First-principles data

DFT-PBE run on orthorhombic nickel germanide (#62), (0 0 1) face, 11.7-Å-thick slab finished: work function = 4.40 eV
DFT-PBEsol run on HfTi₂N₃ (#164), (101̄0) face, 7.9-Å-thick slab finished: work function = 4.09 eV
DFT-PBE run on In₂Al₃GaN₆ (#1) finished: hole mass (harmonic mean over directions) = 0.543 m_e
DFT-PBE run on sodium iron arsenide, (100)-oriented film, thickness: approx. 8 Å, indexing: ordered cell, substitution: Sn for outermost As finished: work function = 3.51 eV
DFT-PBE run on Sr₂ZrTiO₆ (#87), (1 0 0) face, 8.4-Å-thick slab (remark: doubtful: it includes the strain energy of another functional's geometry) finished: surface energy = 1.02 J/m2
MACE-MPA-0 (machine-learned potential) run on dicobalt boride (#140) finished: volume = 8.6 Å³/atom [experiment: volume 8.85 Å³/atom (diffraction)]
DFT-PBE run on Cd2Sn3O8 (C2/m) finished: electron effective mass = 0.21 m_e
r²SCAN+D3(BJ) run on Cd₂ZnSSe₂ (#119), (1 0 0) face, 6.3-Å-thick slab finished: computed smallest direct gap = 1.989 eV
MACE-MPA-0 (machine-learned potential) run on ThCu₂Si₂ (#129), (1 0 0) face, 6.1-Å-thick slab finished: surface energy = 1.30 J/m2
DFT-PBE run on CoNiGeSi (Pmm2) finished: density of states within about 0.2 eV of the Fermi level = 0.516 states/eV per atom, mean Fermi velocity = 3.177 10⁵ m/s
DFT-PBE run on Zn5Se2Te3 (Cm), neutral Te-on-Se antisite (site 1 of 2), 30-atom cell, from the pure elements (remark: doubtful: it includes the strain energy of another functional's geometry) finished: formation energy = 0.61 eV
PBE+D3(BJ) run on 1T-platinum diselenide, As dopant on a Se site, 1 out of 18 (remark: doubtful) finished: density of states within about 0.4 eV of the Fermi level = 0.251 states/eV per atom